First-principles data

HSE06+D3(BJ) run on In2Ga4SeS5 in Cm, +1.8% shear strain between [010] and [100] finished: theoretical smallest direct gap = 1.979 eV
rVV10 run on Sr2InBi5 in Cmmm (remark: without LO-TO splitting) finished: highest zone-center phonon = 116 cm⁻¹
vdW-DF-cx run on SrAuSn2 in Cmcm, -1% [100] uniaxial strain finished: density of states within about 0.2 eV of the Fermi level = 0.356 states/eV per atom
r2SCAN+D3(BJ) run on C6H2Cl2O4 in P2_1/c, at 3 GPa finished: lattice constant a = 7.349 Å, lattice constant b = 5.397 Å, lattice constant c = 9.120 Å, density = 2.309 g/cm³, mean distance to the nearest neighbour = 1.259 Å, shortest distance from H to its first shell of neighbours = 0.997 Å; vs measured: C6H2Cl2O4 (P21/c): a = 7.534 Å (single crystal, 100 K, single-crystal X-ray diffraction, on the paper's own axes)
DFT (r2SCAN) run on niobium dioxide (NbO2) in I4_1/amd finished: transverse speed of sound in a polycrystal = 4.156 km/s, elastic Debye temperature = 605.7 K; vs measured: NbO2 (low-temperature phase (distorted rutile), I41/a): Debye temperature 596 K (from elastic constants); NbO2 (tetragonal, I41/a): transverse speed of sound 4.041 km/s (296 K, Hill average from single-crystal constants, ultrasonic pulse)
hybrid DFT (HSE06) run on Ge2SeTe, sheet finished: theoretical smallest direct gap = 1.008 eV
DFT (PBEsol) run on CaZn2O3 in P3m1 finished: formation energy = -1.87 eV per atom
hybrid DFT (HSE06) run on Mn2Se3 in R-3c finished: largest spin moment on one atom = 3.813 μB
TM run on YCr2AlO6 in R3, 62% unlike-species pairs, R3 ordering (remark: not the ground state; doubtful: it includes the strain energy of another functional's geometry) finished: energy relative to the R3 order with 100% unlike pairs = -0.723 meV/atom
DFT (PBEsol) run on CoCu3Ni3 in Imm2 finished: volume = 10.8 Å³ per atom
PET-OMat-S (machine-learned potential) run on cobalt digermanide (CoGe2) in P4_2/mnm finished: shear modulus (Hill average) = 56.69 GPa, Young's modulus (Hill average) = 145.3 GPa, energy relative to the I4/mcm structure = 49.63 meV/atom, Poisson's ratio (Hill average) = 0.282
DFT (r2SCAN) run on TiNb11 in Cmmm, -1% uniaxial strain along [100] finished: mean transverse strain = 0.434 %
DFT (r2SCAN) run on CdI2, sheet finished: hole mass (harmonic mean over directions) = 0.717 m_e
SG4 run on Zr2Nb2B3 in C2/m (remark: doubtful: it includes the strain energy of another functional's geometry) finished: formation energy = -0.43 eV per atom
DFT (r2SCAN) run on IrAlO4 in I4_1md, -2% [110] uniaxial strain finished: mean transverse strain = 0.752 %
PET-OMAD-S (machine-learned potential) run on pyrochlore Lu2Pt2O7, -3.6% biaxial strain parallel to (111) finished: energy relative to the unstrained cell = 36.16 meV/atom, mean in-plane stress, positive in tension = -13.41 GPa
HSE06+D3(BJ) run on C12H11Cl3CoN6 in P-1, at 1 GPa finished: largest spin moment on one atom = 2.625 μB
DFT (r2SCAN) run on Ca3Cu2O5 in Immm, -1% biaxial strain parallel to (010) finished: density of states within about 0.2 eV of the Fermi level = 0.215 states/eV per atom, energy relative to the unstrained cell = 2.115 meV/atom, mean in-plane stress, positive in tension = -2.474 GPa
r2SCAN+rVV10 run on NbCoSe2 in P-4m2, +1.2% biaxial strain parallel to (001) finished: magnetic moment = 0.15 μB per atom
DFT (r2SCAN) run on Mg4SiGe3P2As6 in P1, +1.5% [001] uniaxial strain, lateral dimensions fixed (remark: doubtful) finished: electron effective mass = 0.18 electron masses
MACE-MPA-0 (machine-learned potential) run on UCoAl4 in P-62m finished: volume = 16.5 Å³ per atom; vs measured: volume 16.61 Å³/atom (293 K, diffraction)
PBEsol+DMFT run on BaFe4O7 in P6_3/m (remark: not the ground state) finished: largest lasting moment of a d shell in the paramagnet = 4.720 μB, largest instantaneous moment of a d shell = 4.745 μB
DFT (r2SCAN) run on YPd in Pnma finished: volume = 22.3 Å³ per atom
DFT (r2SCAN) run on V4Ru3Co in P4/mmm (remark: doubtful: it includes the strain energy of another functional's geometry) finished: formation energy = -0.27 eV per atom